Zn₄PbTe₅ (No. 166)
functional: GGA-PBEsol
atomic volume: 24.5 Å³/atom

Pd₂PTe₃ (No. 164)
functional: r²SCAN
heat of formation: -0.19 eV atom⁻¹

Ti₂Mo₅Co (No. 47), +3% uniaxial deformation along [100]
functional: HSEsol
computed Eg: 0.00 eV

NaCaP (F-43m)
functional: GGA-PBEsol
atomic volume: 25.2 Å³/atom

Cu₂Ga₂SSe₃ (No. 1)
functional: PET-OMat-S+D3(BJ) (machine-learned potential)
remark: without LO-TO splitting
ω_max(Γ): 329 cm⁻¹

V₂Ta₄C₃N₃ (No. 156)
functional: HSE
DOS within ~0.4 eV of EF: 0.450 states/eV per atom

In₄GaAsSb₄ (No. 44), under biaxial strain of +1.6% in the (001) plane, other dimensions fixed
functional: r²SCAN
mean nearest-neighbour distance: 2.772 Å
minimum first-shell distance around As: 2.721 Å
distance from As to its farthest first-shell neighbor: 2.722 Å

Mo₄GeC₂P (No. 187)
functional: PET-OMat-S (machine-learned potential)
Voigt–Reuss–Hill shear modulus: 91.20 GPa
E_VRH: 238.8 GPa
C11: 288.6 GPa
C12: 132.9 GPa
C13: 175.9 GPa
C33: 359.7 GPa

rock-salt NaCl (Fm-3m), +2.25% biaxial strain in the (110) plane
functional: r²SCAN
hole effective mass mh* harmonically averaged over directions: 1.360 m_0
elastic strain energy: 1.785 meV per atom
mean in-plane stress (negative in compression): 0.891 GPa

NiSiP₂ (No. 46)
functional: GGA-PBEsol
atomic volume: 16.6 Å³/atom

MgIn2SnN4 (I-42m)
functional: r²SCAN
theoretical density: 6.017 g/cc
mean nearest-neighbour distance: 2.103 Å
a: 4.921 Å
unit cell dimension c: 9.771 Å
mean Sn-site bond distance (CN = 4): 2.080 Å

C₃₂H₃₀O₈S₂ (No. 2), under 1.5 GPa
functional: HSE06+D3(BJ)
remark: doubtful: the cell isn't fully relaxed
atomic volume: 8.8 Å³/atom
measured: C32H30O8S2 (P-1) at ambient pressure: volume 9.78 Å³/atom (100 K, diffraction)